| formula | space group | functional | average volume per atom [Å3/atom] | lab value |
|---|---|---|---|---|
| Sr4AlIn3Sn4 | No. 156 | DFT-PBEsol | 29.7 | - |
| layered alpha-LiAlO2 | - | DFT-PBEsol | 8.0 | LiAlO2 (P41212): volume = 10.43 Å³/atom (345 K, diffraction) |
| Heusler NbRu2Al | - | DFT-PBE | 14.8 | volume = 14.43 Å³/atom (diffraction) |
| Li4La4Si5Ge | No. 8 | PET-MAD-S 1.6 (machine-learned potential) | 21.2 | - |